When GeHoTe3 (space group #148) is calculated with DFT-HSE06 (remark: 4f levels left out), the calculated least direct gap is 1.61 eV and the calculated band gap with spin-orbit coupling is 1.05 eV.
When Ag2BeSiTe4 (space group I-4) is calculated with DFT-HSE06, the calculated least direct gap is 1.82 eV.
When Hg2KS4Tl (space group #23) is calculated with DFT-HSE06, the calculated least direct gap is 2.64 eV.
We ran DFT-HSE06 on Be2H6Zn (space group #72) and found that its calculated least direct gap is 6.07 eV, its density is 1.83 g/cm³ and its energy above competing phases is 36 meV/atom.
As measured, SiO2 (P42/mnm) has an optical gap of 8.75 eV (single crystal, 290 K, optical absorption threshold). When low cristobalite (silicon dioxide) is calculated with DFT-HSE06, the calculated least direct gap is 7.52 eV.
When ScSbO4 (space group P2/c) is calculated with DFT-HSE06, the calculated least direct gap is 4.85 eV and the calculated band gap with spin-orbit coupling is 4.81 eV.
When CuMgP (space group #62) is calculated with DFT-HSE06, the calculated least direct gap is 1.45 eV.
We ran DFT-HSE06 on RbHgF3 (space group Pnma) and found that its calculated least direct gap is 4.05 eV, its density is 6.08 g/cm³ and its energy above competing phases is 25 meV/atom.
We ran DFT-HSE06 on AlInSe2 (space group #15) and found that its calculated least direct gap is 1.72 eV.
We ran DFT-HSE06 on O7Si4Te (space group #8) and found that its calculated least direct gap is 4.61 eV.
When BrI4KSn2 (space group #140) is calculated with DFT-HSE06, the calculated least direct gap is 2.61 eV.
When Br2F2Pt (space group #15) is calculated with DFT-HSE06, the calculated least direct gap is 2.81 eV and the calculated band gap with spin-orbit coupling is 2.71 eV.
Experimentally, TiO2 (anatase, I41/amd) has a smallest direct gap of 3.5 eV. When titania (TiO2) (space group #14) is calculated with DFT-HSE06, the calculated least direct gap is 3.92 eV.
We ran DFT-HSE06 on BaO4RbTa (space group #129) and found that its calculated least direct gap is 3.76 eV.
When Lu2CoMnO6 (space group P21/c) is calculated with DFT-HSE06, the calculated least direct gap is 3.30 eV, the density is 8.74 g/cm³ and the energy above competing phases is 15 meV/atom.
We ran DFT-HSE06 on Ca13Cd4O17 (space group #123) and found that its calculated least direct gap is 2.89 eV.
We ran DFT-HSE06 on As2BCs3 (space group #15) and found that its calculated least direct gap is 2.39 eV.
We ran DFT-HSE06 on LuCuZnSe3 (space group R3m) and found that its calculated least direct gap is 2.27 eV.
We ran DFT-HSE06 on Hg2P2Se6 (space group #15) and found that its calculated least direct gap is 2.05 eV.
We ran r2SCAN+rVV10 on Rb5Li4CuMg2Zn3TeS9 (space group Imm2) and found that its calculated least direct gap is 1.66 eV.
We ran r2SCAN+rVV10 on Ca3GeSSe3 (space group #4) and found that its calculated least direct gap is 1.33 eV.
When orthorhombic Bi2MoO6 is calculated with DFT-r2SCAN, the calculated least direct gap is 2.43 eV.
When Ba2GaNi7O32Sr2V8 (space group #1) is calculated with r2SCAN+U, the calculated least direct gap is 0.71 eV and the calculated band gap with spin-orbit coupling is 0.71 eV.
As measured, InSe (P63/mmc) has a band gap of 1.34 eV (single crystal, 17 K, optical absorption edge). When beta-indium monoselenide is calculated with DFT-HSE06, the calculated least direct gap is 1.08 eV and the calculated band gap with spin-orbit coupling is 1.05 eV.
We ran DFT-HSE06 on Sr10Ca2Ga4Al10O32Te (space group I-4) and found that its calculated least direct gap is 2.59 eV and its calculated band gap with spin-orbit coupling is 2.40 eV.
When yttrium hydride oxide (YHO) (space group #62) is calculated with DFT-HSE06, the calculated least direct gap is 4.72 eV.
We ran DFT-HSE06 on Ag2Ga3Mg2NaS8 (space group #3) and found that its calculated least direct gap is 2.82 eV, its calculated band gap with spin-orbit coupling is 2.75 eV, its density is 3.48 g/cm³ and its energy above competing phases is 39 meV/atom.
We ran DFT-HSE06 on Al6Cu3Li3S13SeZn2 (space group #1) and found that its calculated least direct gap is 3.34 eV, its calculated band gap with spin-orbit coupling is 3.27 eV, its density is 3.05 g/cm³ and its energy above competing phases is 10 meV/atom.
When Ag2BiNbO6 (space group #146) is calculated with DFT-r2SCAN, the calculated least direct gap is 0.25 eV.
When AlLaO5Sr2 (space group #5) is calculated with DFT-HSE06, the calculated least direct gap is 5.43 eV and the density is 5.48 g/cm³.
We ran HSE06+D3 on O2SSbSc (space group #62) and found that its calculated least direct gap is 2.43 eV and its density is 4.83 g/cm³.
When Ba2O7Ra2 (space group #51) is calculated with DFT-HSE06, the calculated least direct gap is 3.33 eV and the density is 6.82 g/cm³.